Mg2InN in P63/mmc, (11-20) facet, 6.4 Å thin film by r²SCAN (remark: doubtful: the cells may differ in a second way, such as a distortion that only some of them made, so their differences needn't come from the stated change) -> density of states within about 0.2 eV of the Fermi level 0.239 states/eV per atom
ordered GaP0.6Sb0.4 in Imm2, (010) facet, 10.1 Å thin film by r²SCAN -> theoretical smallest direct gap 1.105 eV
VCo4Al5 in P4/mmm by SevenNet-0 (machine-learned potential) -> formation energy -0.56 eV/atom
TiVS4 in I41md by DFT-LDA (remark: doubtful: it includes the strain energy of another functional's geometry) -> energy of mixing from TiS2 and VS2 in the P42/mnm structure 14.89 meV/atom
D019 MoIr3, Si_Ir, sublattice concentration 1/18 by r²SCAN -> lattice constant a 5.495 Å, lattice constant c 4.387 Å, mean distance from the doped site to its 12 nearest neighbours 2.722 Å, change in volume per atom -0.250 %
Ag2CdSiSe2Te2 in Fmm2, (110) facet, 12.1 Å thin film by HSE (remark: doubtful: the cells may differ in a second way, such as a distortion that only some of them made, so their differences needn't come from the stated change) -> theoretical smallest direct gap 1.767 eV
Ba2Zn in I4/mmm, (110) facet, 8.6 Å thin film by GGA-PBEsol -> surface energy 0.44 J/m2
NaBe4As3 in R-3m, V_Na^{0}, 32 atoms per supercell, pure elements as reference by PET-MAD-S 1.6 (machine-learned potential) -> formation energy 2.08 eV
Cu3Nb2O8 in P-1, (010) facet, 4.8 Å thin film by r²SCAN (remark: not the ground state) -> magnetic moment 0.23 μB/atom
ordered Ba2SiTe2.5S1.5 in P1 by GGA-PBEsol -> electron effective mass 0.61 m_e
NbZnGa in P4/nmm, (100) facet, 5.5 Å thin film by r²SCAN (remark: doubtful) -> density of states within about 0.2 eV of the Fermi level 0.601 states/eV per atom
WIr2In in P4/mmm by SevenNet-0 (machine-learned potential) -> formation energy -0.13 eV/atom
Y3ScIr4 in P4/mmm, (110) facet, 4.6 Å thin film by HSE -> theoretical band gap 0.00 eV
Pt3SSe3Te2 in Cm, Bi_Te (site 2 of 2), sublattice concentration 1/12 by r²SCAN+D3(BJ) -> substitution energy 0.09 eV
Pd3In in Pm-3m, Ge substituting for In, 1 in 8 by GGA-PBEsol -> density of states within about 0.4 eV of the Fermi level 0.739 states/eV per atom
FrAuI2Cl in I4/mmm, (100) facet, 12.2 Å thin film by GGA-PBEsol -> theoretical band gap 0.74 eV
AsSCl in P3m1 by HSE06+D3(BJ) -> volume 21.6 Å³/atom
Sr2FeGa3 in P63/mmc by GGA-PBEsol (remark: not the ground state) -> lattice constant a 5.873 Å, lattice constant c 8.465 Å
Ba7Sb4O in C2/m by GGA-PBEsol -> volume 40.8 Å³/atom
Co2Pt4CuAl in Cm by PET-OMat-S (machine-learned potential) -> shear modulus (Hill average) 75.99 GPa, Young's modulus (Hill average) 200.8 GPa, Poisson's ratio (Hill average) 0.321, longitudinal speed of sound in a polycrystal 4.424 km/s, transverse speed of sound in a polycrystal 2.272 km/s, elastic Debye temperature 314.8 K
MAX-phase Ti2GaC, (11-20) facet, 7.6 Å thin film by AM05 -> density of states within about 0.2 eV of the Fermi level 0.772 states/eV per atom
SrLaPt2As2 in P-3m1 by AM05 (remark: doubtful: it includes the strain energy of another functional's geometry) -> formation energy -1.13 eV/atom
ordered GaP0.25As0.5Sb0.25 in Amm2, V_Ga^{0} (next to 2 As and 2 Sb), 32 atoms per supercell, pure elements as reference by r²SCAN -> formation energy 2.11 eV
La3RuIn in R3c, Mg_In, sublattice concentration 1/6 by PET-OMat-S (machine-learned potential) -> substitution energy 0.99 eV
Co3PtCu4 in P2/m, Pt_Co^{0} (next to 6 Co, 4 Cu and 2 Pt), 32 atoms per supercell, pure elements as reference by GGA-PBEsol -> formation energy -0.32 eV
CsZnI3 in C2/m, (110) facet, 8.2 Å thin film by r²SCAN -> electron affinity 2.12 eV
MoReS4 in Pc by r²SCAN -> density of states within about 0.4 eV of the Fermi level 0.464 states/eV per atom
MnCo3 in P-6m2 by r²SCAN -> density of states within about 0.2 eV of the Fermi level 0.866 states/eV per atom, mean Fermi velocity 2.694 10⁵ m/s, spin polarisation near the Fermi level -66.59 %, largest spin moment on one atom 3.511 μB [measured: Co0.75Mn0.25 (alloy, Fm-3m): ordered moment 0.6 μB (for Co, average moment)]
ordered IrAsTe0.25Se0.75 in R3 by HSE -> formation energy -0.70 eV/atom
ZrSn3Te7S in Pm by MACE-MPA-0 (machine-learned potential) (remark: doubtful: it includes the strain energy of another functional's geometry) -> energy of mixing from ZrSn3S8 and ZrSn3Te8 in the P2/m structure 7.145 meV/atom
GdScO3 in P21/m, (010) surface, 7.7 Å film by GGA-PBEsol -> electron affinity 1.81 eV
BaNi2Si, slab cut parallel to the (100) plane, film thickness ~10 Å by GGA-PBEsol -> lattice constant a 5.948 Å, lattice constant b 6.451 Å, mean distance to the nearest neighbour 2.470 Å, height between the outermost atoms 8.949 Å